Calculated properties

With r2SCAN, we obtain for hexagonal zirconium cobalt antimonide ZrCo2Sb in P63/mmc a ΔH_f of -0.3 eV/atom.
With SevenNet-0 (machine-learned potential), we obtain for tetragonal intermetallic Zr5Mn4Ru in P4/mmm a bulk modulus B of 168 GPa.
Calculations on monoclinic C6H4BBrO2 in C2/c (ε_biax = -1.5% in the (001) plane) with DD-r2SCANH yield a calculated direct band gap of 6.480 eV.
Calculations on Ca2ZnNSb in P21/m (-0.5% biaxial strain in the (100) plane) with HSE06 yield a unit-cell edge length a of 6.969 Å, a cell length b of 4.005 Å, a unit-cell edge length c of 8.248 Å, a theoretical density of 4.262 g/cm^3, a mean NN distance of 2.249 Å and a distance from antimony to the closest atom in its first coordination shell of 2.571 Å.
With HSE06+D3, we obtain for monoclinic C14H8S2 in P21/c a mean atomic volume of 11 Å^3/atom. Measurements on it find a volume of 11.53 Å³/atom (293 K, diffraction).
With HSE12s, we obtain for orthorhombic molybdenum niobium vanadium selenide Mo2NbVSe8 in Pmm2 a calculated energy band gap of 0.0 eV.
With PET-OMAD-S (machine-learned potential), we obtain for monoclinic Al4NP2As in Pm a ΔH_f of -0.6 eV/atom.
With r2SCAN, we obtain for W2CoIr in Pmma (-2.25% biaxial strain in the (010) plane, other dimensions held) a density of states within about 0.4 eV of the Fermi energy of 0.698 states/eV per atom, a strain energy E_s of 36.89 meV per atom and a mean biaxial stress (tension positive) of -19.54 GPa.
With HSE06, we obtain for hexagonal ordered Rb2K0.5Na0.5As in P-6m2 (lattice fixed to that of Rb4KNaSb2) a calculated direct band gap of 0.294 eV.
With r2SCAN, we obtain for rhombohedral ScSbY2O6 in R3 (remark: doubtful) an electron effective mass of 3.67 m_e.
Calculations on baddeleyite-type TiO2 in P21/c (+1% uniaxial strain along [010]) with r2SCAN yield an electron effective mass of 1.88 m_e. When unstrained TiO2 (anatase, I41/amd) is measured, the electron mass is 1 m_e (approximate).
Calculations on triclinic CdGe2O5 in P-1 with r2SCAN+rVV10 yield a calculated direct band gap of 2.479 eV.
Calculations on monoclinic manganese vanadium selenide MnVSe3 in P21/m (biaxially strained by +2.25% in the (001) plane, cell otherwise fixed) with LDA yield a magnetization M of 0.0 μB per atom.
With PBEsol, we obtain for trigonal PbSiSb2 in P3m1 a theoretical density of 6.198 g/cm^3, a mean NN distance of 2.771 Å, a unit-cell edge length a of 4.738 Å, a unit-cell edge length c of 6.599 Å and a d_avg (Sb site to first-shell neighbours) of 2.737 Å.
Calculations on monoclinic MgGa2SiAs4 in C2 with HSE06 yield a mean atomic volume of 23 Å^3/atom.
Calculations on BaHfSb2O8 in C2/m (-0.75% biaxial strain in the (001) plane) with r2SCAN yield a mean atomic volume of 17 Å^3/atom.
Calculations on tetragonal intermetallic EuNiSn3 in I4mm (ε_biax = -0.8% in the (001) plane) with PBEsol yield a density of states within about 0.2 eV of the Fermi energy of 0.542 states/eV per atom, a spin polarization near the Fermi level of 40.23 %, a largest local magnetic moment (spin contribution) of 6.565 μB, a strain energy E_s of 1.178 meV per atom and a mean biaxial stress (tension positive) of -0.976 GPa.
With r2SCAN+D3(BJ), we obtain for Pt4SSe6Te in P3m1 an elastic stiffness coefficient c33 of 25.46 GPa, an elastic stiffness coefficient c44 of 25.34 GPa and a Poisson's ratio ν_H in the Hill approximation of 0.234.
With vdW-DF3-opt2, we obtain for trigonal cobalt nickel vanadium arsenide CoNiV2As4 in P-3m1 (lattice fixed to that of CoNiV2P4) a density of states within about 0.2 eV of the Fermi energy of 0.507 states/eV per atom.
Calculations on monoclinic C24H28N2O4 in C2/c (P = 3 GPa) with SCAN0 yield a calculated energy band gap of 2.9 eV.
Calculations on cubic rubidium lanthanum vanadium oxide RbLaV2O6 in Fm-3m with PET-OMat-S (machine-learned potential) yield a polycrystalline shear modulus in the Voigt-Reuss-Hill approximation of 76.48 GPa, an isotropic Young's modulus in the Voigt–Reuss–Hill (VRH) scheme of 199.2 GPa, a Poisson's ratio ν_H in the Hill approximation of 0.302, a longitudinal wave velocity of the polycrystalline aggregate of 6.821 km s⁻¹, a v_t (polycrystal) of 3.633 km s⁻¹ and a Debye temperature Θ_D from the average sound velocity of 526.4 K.
With GW (G0W0 from r2SCAN), we obtain for LiSc2OsO6 in P21/c (+0.5% biaxial strain in the (001) plane) a calculated energy band gap of 1.9 eV.
Calculations on monoclinic Sr2AuAsO6 in C2/m (ε_biax = -0.75% in the (010) plane) with mBJ yield an electron effective mass of 2.63 m_e.
With PBEsol, we obtain for Ti4TaSi5 in P4/mmm a density of states within about 0.2 eV of the Fermi energy of 0.590 states/eV per atom.
Calculations on tetragonal intermetallic Mn2IrCo3Ga2 in P-4m2 with PBEsol yield a ΔH_f of -0.2 eV/atom.
Calculations on orthorhombic nickel cobalt silicide NiCo3Si8 in Cmmm (ε_biax = -0.8% in the (001) plane) with GFN1-xTB (tight binding) yield a mean atomic volume of 14 Å^3/atom.
Calculations on tetragonal plutonium silicide Pu3Si2 in P4/mbm with PBEsol yield a unit-cell edge length a of 7.319 Å, a theoretical density of 12.14 g/cm^3 and a mean NN distance of 2.710 Å. Experimentally, Pu3Si2 (P4/mbm) has a = 7.483, c = 4.048 Å (X-ray diffraction) and a density of 11.33 g/cm³ (tetragonal).
With HSE06, we obtain for Co3Zn2B2 in Cmmm (spins ferromagnetic) (remark: doubtful: the cell isn't fully relaxed) a magnetization M of 0.6 μB per atom.
Calculations on tetragonal intermetallic Ta4Nb3W in P4/mmm (uniaxially strained by -1.6% along [100]) with r2SCAN yield a unit-cell edge length c of 13.27 Å, a theoretical density of 13.94 g/cm^3, a mean NN distance of 2.829 Å, a distance from tungsten to the closest atom in its first coordination shell of 2.801 Å, a largest W–ligand distance in the first coordination shell of 2.801 Å and a mean lateral strain ε_lat of 0.643 %.
With r2SCAN+rVV10, we obtain for tetragonal intermetallic Ti5MnRh4 in P4/mmm a ΔH_f of -0.7 eV/atom.
Calculations on orthorhombic barium cobalt copper nitride Ba2CoCuN2 in Pmmm (lattice fixed to that of Ca2CoCuN2) with HSE06 yield a calculated energy band gap of 0.0 eV.
With vdW-DF2, we obtain for orthorhombic ordered TaCoGe0.5Si0.5 in Pmc21 a ΔH_f of -0.3 eV/atom.